GGA-PBE predicts that Ta2Si2CGe3 in Cmm2 has a mean atomic volume of 16.6 Å^3/atom.

MACE-MPA-0 (machine-learned potential) predicts that FeLiN in P6_3mc (+0.75% uniaxial deformation along [0001]) (remark: doubtful: it relaxed to a cell whose proportions differ from the given one's by over 8%) has a mean atomic volume of 10.5 Å^3/atom.

PET-OMat-S (machine-learned potential) predicts that Ga4ZnAu in Pmn2_1 has a mean atomic volume of 18.4 Å^3/atom.

PET-OMat-S+D3(BJ) (machine-learned potential) gives copper scandium oxide in P-6m2 (at a pressure of 2.5 GPa) a mean atomic volume of 11.9 Å^3/atom. In the lab, CuScO2 (P63/mmc) at ambient pressure shows a volume of 12.79 Å³/atom (300 K, diffraction).

GGA-PBE gives ZrTi3O8 in P-4m2 (-2.4% biaxial strain in the (001) plane) a mean atomic volume of 12.2 Å^3/atom.

PET-OMat-S (machine-learned potential) gives bcc elemental iron (+3% isotropic strain within the (111) plane) a mean atomic volume of 11.9 Å^3/atom. In the lab, unstrained Fe (Im-3m) shows a volume of 11.76 Å³/atom (298 K, diffraction).

rigid-ion Morse (force field) gives ordered SrTi0.5Zr0.5O3 in P4/mmm a mean atomic volume of 13.3 Å^3/atom.

PET-OMAD-S (machine-learned potential) gives ordered Sn0.5Ge0.25Si0.25 in Pmm2 (-0.75% isotropic strain within the (100) plane) a mean atomic volume of 27.3 Å^3/atom.

MACE-MPA-0 (machine-learned potential) gives Ag2GaAlO4 in P-3m1 a mean atomic volume of 12.0 Å^3/atom.

DFT-LDA predicts that germanium(II) selenide in Ibam has a mean atomic volume of 22.2 Å^3/atom. When GeSe (Pnma) is measured, the volume is 22.91 Å³/atom (diffraction).

SevenNet-0 (machine-learned potential) gives TiSnBa2O6 in Fm-3m a mean atomic volume of 13.9 Å^3/atom.

MACE-MPA-0+D3(BJ) (machine-learned potential) predicts that ZrSiO4 in P312 has a mean atomic volume of 23.8 Å^3/atom. Experimentally, ZrSiO4 (I41/amd) has a volume of 10.88 Å³/atom (diffraction).

optB88-vdW predicts that Sn3S4Se2 in P-3m1 has a mean atomic volume of 24.8 Å^3/atom.

PET-OMat-S (machine-learned potential) gives ordered GaP0.5As0.5 in Pm a mean atomic volume of 22.3 Å^3/atom.

PET-MAD-S 1.6+D3(BJ) (machine-learned potential) gives ordered WS1.75Se0.25 in P3m1 (-1% isotropic strain within the (0001) plane) a mean atomic volume of 18.0 Å^3/atom.

GGA-PBEsol predicts that Ga4TeSeS2 in Fmm2 (-1% uniaxial strain along [001]) has a mean atomic volume of 22.4 Å^3/atom.

SevenNet-0 (machine-learned potential) predicts that ordered Sc0.875Al0.125N in C2/m (+2.4% uniaxial deformation along [100]) has a mean atomic volume of 11.2 Å^3/atom.

PBEsol+D3(BJ) predicts that B3PAs2 in Imm2 (+0.8% isotropic strain within the (100) plane) has a mean atomic volume of 12.8 Å^3/atom.

PET-MAD-S 1.6 (machine-learned potential) gives Ge2Bi2SeTe4 in Cm a mean atomic volume of 32.7 Å^3/atom.

r²SCAN gives MoW2Ge3Si3 in I4mm (-2% isotropic strain within the (001) plane) a mean atomic volume of 13.8 Å^3/atom.

PET-MAD-S 1.6 (machine-learned potential) gives In7As2Sb5 in R3m a mean atomic volume of 33.0 Å^3/atom.

GGA-PBEsol gives In4PAs2Sb in Amm2 a mean atomic volume of 29.1 Å^3/atom.

CHGNet 0.3.0 (machine-learned potential) gives GaAlN2 in Cm (+1% biaxial strain in the (010) plane) a mean atomic volume of 11.3 Å^3/atom.

PET-OMAD-S (machine-learned potential) gives rhombohedral germanium(II) telluride (+1.5% isotropic strain within the (0001) plane) a mean atomic volume of 26.4 Å^3/atom. Experimentally, unstrained GeTe (Fm-3m) has a volume of 27.16 Å³/atom (diffraction).

GGA-PBEsol gives yttrium monoaluminate in I4/mcm (at a pressure of 16 GPa) a mean atomic volume of 9.3 Å^3/atom. As measured, YAlO3 (P63/mmc) at ambient pressure has a volume of 12.34 Å³/atom (diffraction).

PET-OMAD-S (machine-learned potential) predicts that K2PbClF6 in Fm-3m (at 0.5 GPa) has a mean atomic volume of 20.6 Å^3/atom.

GGA-PBEsol predicts that In2LaN3 in P-3m1 (ordered P3m1 structure with 33% unlike-atom pairs) has a mean atomic volume of 14.3 Å^3/atom.

rev-vdW-DF2 predicts that CoTe2 in Pa-3 has a mean atomic volume of 20.7 Å^3/atom. Measurements on CoTe2 (Pnnm) find a volume of 21.60 Å³/atom (diffraction).

GGA-PBEsol gives Pt2PdCoGe2Si2 in I4mm (+1% isotropic strain within the (001) plane) a mean atomic volume of 14.3 Å^3/atom.

GGA-PBE gives Pb2ScTaO6 in P4/mmm (at 8 GPa) a mean atomic volume of 13.2 Å^3/atom.

GGA-PBE gives TaNbC2 in P-6 a mean atomic volume of 12.2 Å^3/atom.

MACE-MPA-0+D3(BJ) (machine-learned potential) gives ReLa3O8 in Cmcm (-0.5% uniaxial deformation along [100]) a mean atomic volume of 14.1 Å^3/atom. Experiment gives unstrained ReLa3O8 (P21/m) a volume of 13.90 Å³/atom (diffraction).